CrMn₂Mo₃V₆ (Cmmm)
functional: AM05
remark: doubtful: it includes the strain energy of another functional's geometry
excess enthalpy over a mechanical mixture of P4/mmm V₂MoCr and P4/mmm V₂MoMn: -6.800 meV/atom

ordered KNaSe₀.₅Te₀.₅ (P4mm)
functional: SCAN
theoretical Eg^dir: 2.495 eV

ordered Hf₁.₅Zr₀.₅Sn (P4̄m2), (001) plane strained biaxially by -1%
functional: r²SCAN
remark: without LO-TO splitting
highest Γ-point phonon frequency: 238 cm-1

ordered Sn₀.₁₂₅Si₀.₈₇₅ (I4̄2m), (001) in-plane biaxial strain of -3%, no out-of-plane cell relaxation
functional: r²SCAN
strain energy: 26.84 meV/atom
avg. in-plane stress (+ = tension): -7.054 GPa

CdHg₂Mn₂O₅ (R3m), lattice parameters set to CdHg₂Zn₂O₅ values
functional: HSE
theoretical bandgap: 0.00 eV

TlGaO2Cl2 (C2/c)
functional: rVV10
mean atomic volume: 19.2 Å³ per atom

CaZnAl (F-43m)
functional: HSE
theoretical bandgap: 0.00 eV

HgPb₄S₃Se₂ (I4mm)
functional: PET-OMat-S (machine-learned potential)
remark: without LO-TO splitting
highest Γ-point phonon frequency: 183 cm-1

At₃BrHf₄N₄ (Fmm2)
functional: HSE06+D3(BJ)
formation enthalpy: -1.68 eV atom⁻¹

NbSi₄Ti (C2/m)
functional: HSE
mean atomic volume: 14.2 Å³ per atom

BiTeV (Pmn2₁)
functional: r2SCAN+rVV10
remark: not the ground state
magnetic moment per atom: 0.80 μB/atom

Ba2MgCd3Ge4 (C222)
functional: GGA-PBEsol
remark: without LO-TO splitting
highest Γ-point phonon frequency: 238 cm-1

SnGe5 (Imm2)
functional: GFN1-xTB (tight binding)
frequency of the lowest Γ-point optical mode (negative values denote imaginary frequencies): 50.94 cm-1

AsCuSeSi (R3m)
functional: HSE
formation enthalpy: -0.27 eV atom⁻¹

Cl₄F₂GeRb₂ (C2/m)
functional: AM05
mean atomic volume: 25.0 Å³ per atom

ordered CaMgSn₀.₂₅Ge₀.₇₅ (I4mm)
functional: SCAN+rVV10
remark: doubtful: it includes the strain energy of another functional's geometry
formation enthalpy: -0.60 eV atom⁻¹

AsF₅ORb₂ (I4mm), (110) in-plane biaxial strain of +1%, no out-of-plane cell relaxation
functional: r²SCAN
mean NN distance: 2.041 Å
shortest Rb–neighbor distance in the first coordination shell: 3.010 Å
longest Rb bond length in the first coordination shell: 3.191 Å

CuGaMg₂Se₄ (I4̄2m)
functional: TASK
harmonic average of the effective mass of holes over crystal directions: 1.074 mₑ

Rh₂Ta (Cmmm), (001) plane strained biaxially by -0.8%
functional: HSE
theoretical bandgap: 0.00 eV

CdHg₅S₂Se₄ (P1), (001) plane strained biaxially by -0.5%
functional: GGA-PBEsol
remark: without LO-TO splitting
highest Γ-point phonon frequency: 267 cm-1

Mg₄O₃Te₅ (R3)
functional: B1WC
theoretical bandgap: 0.95 eV

HfO₈W₂ (P3̄m1), (0001) in-plane biaxial strain of +1.6%, no out-of-plane cell relaxation
functional: DD-r2SCANH
theoretical bandgap: 6.85 eV

AuGaMg₂Se₄ (I4̄2m)
functional: r²SCAN
electron band mass: 0.14 mₑ

Mn2AlGe (I4mm)
functional: AM05
mean density of states in a window of roughly ±0.2 eV centred on EF: 0.646 states/eV per atom
mean Fermi velocity ⟨vF⟩: 1.962 10⁵ m/s

MoO₂ (Fm3̄m)
functional: HISS
mean atomic volume: 9.7 Å³ per atom
observed: MoO2 (P21/c): volume 10.96 Å³/atom (diffraction)

CdMgS₆Zn₄ (Pmm2)
functional: GGA-PBEsol
static dielectric constant κ: 8.8

defect chalcopyrite Al₂Te₄Zn
functional: HSE
remark: doubtful: it includes the strain energy of another functional's geometry
formation enthalpy: -0.60 eV atom⁻¹

RuTa₂Zr₂ (I4/mmm), lattice parameters set to Ta₂Nb₂Ru values
functional: BLYP
mean density of states in a window of roughly ±0.2 eV centred on EF: 1.075 states/eV per atom

V3Mo5 (P4/mmm), -1.5% biaxial strain in the (001) plane, other dimensions held
functional: GGA-PBEsol
remark: without LO-TO splitting
highest Γ-point phonon frequency: 316 cm-1

Co₂CsP₂ (I4/mmm)
functional: GAM
frequency of the lowest Γ-point optical mode (negative values denote imaginary frequencies): 61.23 cm-1

Al₂GaLaN₄ (Pmm2)
functional: PET-MAD-S 1.6 (machine-learned potential)
K0: 160 GPa

anti-rutile NTi₂
functional: SCAN
mean density of states in a window of roughly ±0.2 eV centred on EF: 0.461 states/eV per atom